ZrMn2Al5 [I4/mmm] was studied in DFT (r2SCAN), where its PDOS(EF) of zirconium 4d orbitals per eV per atom of Zr equals 0.40, its PDOS(EF) of manganese 3d orbitals per eV per atom of Mn equals 0.68 and its PDOS(EF) of aluminum 3p orbitals per eV per atom of Al equals 0.11.

FeScF6 [Fm-3m] was studied in r²SCAN+U, where its E(VB) − E(VB−1) in the spin channel of the valence-band maximum equals 0.00 eV.

LiNb3O8 [Cm] was studied in DFT (r2SCAN), where its cell volume per atom equals 13.3 Å³ per atom. In the lab, LiNb3O8 (P21/c) shows a volume of 11.40 Å³/atom (diffraction).

Sc3Zr2Al3 [Immm] was studied in DFT (r2SCAN), where its mean atoms-in-molecules (AIM) charge on Sc equals 1.23 e, its mean atoms-in-molecules (AIM) charge on Zr equals 0.20 e and its mean atoms-in-molecules (AIM) charge on Al equals -1.37 e.